DFT results

GaScO3 in R32, #155, +2% biaxial strain in the (0001) plane; GGA-PBE; (0001) out-of-plane strain: -1.674 %
D1a Ni4Mo; SevenNet-0 (machine-learned potential); atomic volume: 11.7 Å^3/atom; vs experiment: volume = 11.66 Å³/atom (diffraction)
LiICl2 in R-3m, #166; PBEsol+D3(BJ); effective mass of electrons: 1.28 m_e
Co2Rh3Ru in C2/m, #12, +2.4% biaxial strain in the (001) plane, other dimensions held; GGA-PBEsol; magnetization M: 0.56 μB/atom
HgCdSeTe in P2221; GGA-PBEsol; energy relative to the ordered Pmm2 structure: -0.571 meV/atom
SbO2F in P42/mmc; GGA-PBEsol; atomic volume: 14.8 Å^3/atom
ferberite (WFeO4) in P2/c, #13, spins alternating (001) planes; GGA-PBEsol (remark: doubtful: the average over energy may be far from the value at the Fermi level itself, and can even change the other way); mean density of states in a window of roughly ±0.4 eV centred on E_F: 0.567 states/eV per atom
ordered Sn0.25Si0.625Ge0.125 in P3m1, #156, -0.5% uniaxial strain along [11-20]; r²SCAN; lattice parameter along the a axis: 4.056 angstrom; c lattice constant: 13.39 angstrom; ρ_calc: 3.933 g/cm^3; average nearest-neighbour interatomic distance: 2.448 angstrom; shortest center-to-vertex distance in the Si coordination polyhedron: 2.382 angstrom; d_max from Si to its first coordination shell: 2.599 angstrom
AlCuCoTi in Pmm2, #25; SCAN (remark: doubtful: it includes the strain energy of another functional's geometry); ΔH_f: -0.21 eV/atom
Li3As in Fm-3m; SCAN; atomic volume: 14.0 Å^3/atom; vs experiment: Li3As (P63/mmc): volume = 16.27 Å³/atom (diffraction)
NbZrHf2O8 in P-4m2, #115, -0.5% biaxial strain in the (110) plane; GGA-PBEsol; (110) out-of-plane strain: 0.245 %
CsCoF3 in C2; r²SCAN; theoretical k-mesh bandgap (can be wider than the actual bandgap, values under 0.1 eV given as 0): 1.42 eV
BiSbTe3 in P2_1/m, #11, +0.5% biaxial strain in the (001) plane; MACE-MPA-0+D3(BJ) (machine-learned potential); atomic volume: 32.9 Å^3/atom
ordered Mo0.5W0.5SSe in P-6m2, #187; PBE+D3(BJ); effective mass of electrons: 0.50 m_e
Sn2PdAu5 in Pmm2, #25; DFT-LDA (remark: without LO-TO splitting); top zone-centre optical mode: 168 cm^-1
ordered Ga0.5Al0.5P0.5Sb0.5 in R3m, #160; RPBE (remark: doubtful: it includes the strain energy of another functional's geometry); ΔH_f: -0.26 eV/atom
AlSb, on the lattice of GaSb; GGA-PBEsol; ν_H: 0.288; isotropic aggregate V_P: 4.759 km s⁻¹; S-wave velocity of the polycrystalline material: 2.595 km s⁻¹; Debye characteristic temperature from elastic data: 282.0 K; vs experiment: unstrained AlSb (F-43m): longitudinal speed of sound = 4.85 km/s (298 K), transverse speed of sound = 2.84 km/s, Debye temperature = 292 K; unstrained AlSb (zincblende, F-43m): Poisson's ratio = 0.33
AlCo2Ti in P4/mmm, #123, -2.4% uniaxial strain along [001], other dimensions held; GGA-PBEsol; lowest Γ-point phonon frequency excluding acoustic modes (imaginary reported as negative): 207.6 cm^-1
ordered W0.5Mo0.5S2 in P-6m2, #187; r²SCAN+rVV10; ΔH_f: -1.02 eV/atom
rutile HfO2 in P42/mnm; r²SCAN (remark: without LO-TO splitting); top zone-centre optical mode: 801 cm^-1; vs experiment: HfO2 (monoclinic, P21/c): highest zone-centre phonon = 774 cm⁻¹ (highest Raman-active mode, Raman spectroscopy)
MgTe in Fm-3m, +2% uniaxial strain along [111]; HSE06@PBE; theoretical band-gap energy: 1.01 eV; vs experiment: unstrained MgTe (F-43m): band gap = 3.6 eV
Ge5C3 in P-43m, #215; PBEsol0; theoretical band-gap energy: 0.00 eV
ordered W0.5Mo0.5S1.75Se0.25 in Pm, #6; PBE+D3(BJ) (remark: doubtful); effective mass of electrons: 0.72 m_e
ordered CoNiSi0.5Ge1.5 in Pm, #6, -2% uniaxial strain along [010]; GGA-PBEsol; mean density of states in a window of roughly ±0.2 eV centred on E_F: 0.392 states/eV per atom; strain energy: 0.746 meV/atom; uniaxial stress (tension positive): -1.052 GPa
RbAg3BrICl2 in P4/mmm; GGA-PBEsol; effective mass of electrons: 0.23 m_e
GaLuO3 in C2/m, #12; MACE-MPA-0 (machine-learned potential) (remark: without LO-TO splitting); top zone-centre optical mode: 683 cm^-1
low cristobalite (SiO2), at 2.5 GPa; HSEsol; theoretical smallest valence-to-conduction band gap at the same k-point: 7.475 eV; vs experiment: SiO2 (P42/mnm) at ambient pressure: optical gap = 8.75 eV (single crystal, 290 K, optical absorption threshold)
trirutile-type Ta2MgO6, +0.8% uniaxial strain along [001]; GGA-PBEsol; atomic volume: 11.4 Å^3/atom; vs experiment: unstrained Ta2MgO6 (P42/mnm): volume = 11.38 Å³/atom (diffraction)
HfSiC2 in R3m, #160; r²SCAN; lowest Γ-point phonon frequency excluding acoustic modes (imaginary reported as negative): 140.6 cm^-1; mean clamped-ion dielectric constant: 10.53; zero-frequency electronic refractive index (directional average): 3.245
CsCl-type PtMn; DFT-LDA (remark: not the ground state); maximum site-projected spin moment: 3.578 μ_B; vs experiment: PtMn (tetragonal, P4/mmm): ordered moment = 4.3 μB (for Mn, 290 K)
MoVS2 in P-3m1, #164; GGA-PBE; mean density of states in a window of roughly ±0.2 eV centred on E_F: 0.748 states/eV per atom; mean Fermi velocity ⟨v_F⟩: 4.370 10⁵ m/s
Ta5W in P2/m, #10; MACE-MPA-0 (machine-learned potential); atomic volume: 17.8 Å^3/atom